| Crystal | Symmetry | System | Method | Remark | Result | lab value |
|---|---|---|---|---|---|---|
| Li3GaH6 | C2/m | - | PET-OMat-S (machine-learned potential) | - | heat of formation -0.15 eV/atom | - |
| HfZr2S3Se3 | R3 | - | rev-vdW-DF2 | - | average electron effective mass 0.54 mₑ | - |
| Cu4ZnGa3 | R-3m | - | r²SCAN | - | volume per atom 13.0 Å³ per atom | - |
| Cd4Sn3Se2Te5 | R3m | - | PET-OMat-S (machine-learned potential) | without LO-TO splitting | highest phonon wavenumber at q = 0 (without LO–TO splitting) 139 cm⁻¹ | - |
| HfTi2Te6 | P-31m | (0001)-plane biaxial strain: -2.4% | HSE06+D3(BJ) | - | calculated VBM–CBM gap 0.00 eV | - |
| K2CAs2 | C2/m | - | r²SCAN | - | directionally averaged hole effective mass (harmonic mean) 1.257 mₑ | - |
| CsCl3 | R-3m | - | r²SCAN | - | average electron effective mass 2.42 mₑ | - |
| Ni3As2O8 | P-1 | - | HSE | doubtful: the run may have ended in a false, metastable or unconverged electronic or spin state | heat of formation -1.36 eV/atom | Ni3As2O8 (phase not stated): formation enthalpy -1849.3 kJ/mol (298.15 K) |
| Hf4N3 | C2/m | - | DFT-LDA | - | electronic density of states near the Fermi level (within about 0.2 eV) 0.355 states/eV per atom | - |
| Tl2ZnSnSe4 | I-42m | - | HSE | - | calculated VBM–CBM gap 1.14 eV | - |
| MoOBr2 | C2/m | - | DFT-LDA | - | electronic density of states near the Fermi level (within about 0.2 eV) 0.377 states/eV per atom | - |
| HfWSeTe3 | Pm | - | rVV10 | without LO-TO splitting | highest phonon wavenumber at q = 0 (without LO–TO splitting) 207 cm⁻¹ | - |
| MnNi4Ge6 | I-42m | - | GAM | doubtful: it relaxed to a cell whose proportions differ from the given one's by over 8% | electronic density of states near the Fermi level (within about 0.4 eV) 0.485 states/eV per atom; electron spin polarization in an energy window around E_F -11.35 %; largest atomic spin magnetic moment 4.180 μB | - |
| CrRh2 | I4/mmm | - | GGA-PBEsol | - | Debye temperature derived from elastic moduli 523.2 K | - |
| Mg2CdSnSe4 | Pmm2 | - | HLE17 | - | electronic density of states near the Fermi level (within about 0.4 eV) 0.053 states/eV per atom | - |
| Pt10AlGaAs2 | I4/mmm | - | r²SCAN | - | electronic density of states near the Fermi level (within about 0.4 eV) 0.207 states/eV per atom | - |
| Nb5WCo4 | P4/mmm | +0.75% uniaxial strain along [001] | r²SCAN+SOC | - | electronic density of states near the Fermi level (within about 0.2 eV) 1.083 states/eV per atom | - |
| CaTiO3 (calcium titanate) | I4/m | - | MACE-MPA-0 (machine-learned potential) | - | volume per atom 15.1 Å³ per atom | CaTiO3 (Pnma): volume 11.17 Å³/atom (298 K, diffraction) |
| Ti2Rh4Ni2B | I4/mmm | -1% uniaxial strain along [110] | HSE | - | volume per atom 12.4 Å³ per atom | - |
| AlNbO4 (aluminum niobate) | P2/c | - | GGA-PBEsol | without LO-TO splitting | highest phonon wavenumber at q = 0 (without LO–TO splitting) 831 cm⁻¹ | - |
| FeRu2Ga | Fm-3m | under 6 GPa | DFT-LDA | - | net spin moment 0.69 μB/atom | - |
| Al4As3Sb | R3m | +1% uniaxial strain along [0001] | N12 | - | volume per atom 23.9 Å³ per atom | - |
| MnNb2O6 (manganese niobate) | P4_2/mnm | at the lattice parameters of CuNb2O6 | GGA-PBEsol | - | net spin moment 0.56 μB/atom | - |
| La2Ni4CuSi3 | P-4m2 | (110)-plane biaxial strain: -1% | DFT-LDA | - | electronic density of states near the Fermi level (within about 0.2 eV) 0.693 states/eV per atom | - |
| LiYTi2O6 | R3 | - | GGA-PBEsol | - | calculated VBM–CBM gap 3.20 eV | - |
| Hg3Zn5S5Se3 | P3m1 | under biaxial strain of +1% in the (0001) plane, other dimensions fixed | SOGGA | - | E_strain 1.735 meV per atom; average in-plane stress (tensile positive) 1.369 GPa | - |
| L12 PtNi3 | Pm-3m | (111)-plane biaxial strain: -1% | PBEsol+SOC | doubtful | net spin moment 0.53 μB/atom | unstrained PtNi3 (Cu3Au type (L1_2), ordered, Pm-3m): saturation moment per atom 0.38 μB (annealed, ordered; extrapolated to 0 K) |
| Pb4CdS3Se2 | I4/mmm | - | GGA-PBEsol | - | volume per atom 25.9 Å³ per atom | - |
| Hg8SeTe7 | Pmm2 | (001)-plane biaxial strain: +2.4% | PET-OMAD-S (machine-learned potential) | - | E_strain 3.281 meV per atom; average in-plane stress (tensile positive) 0.678 GPa | - |
| MnGeF4 | C2/c | - | HLE16 | - | largest atomic spin magnetic moment 4.726 μB | - |
| FeIn | P6/mmm | parallel magnetic moments | TM | - | net spin moment 1.02 μB/atom | - |
| ScCr2Ge2 | I4/mmm | (001)-plane biaxial strain: -1% | r²SCAN | - | lattice parameter along the a axis 3.869 Å; unit cell dimension c 11.08 Å; volumetric mass density 5.888 g/cm3; ⟨d_NN⟩ 2.551 Å; min. Sc–1NN distance 2.985 Å; d_max from Sc to its first coordination shell 3.380 Å | - |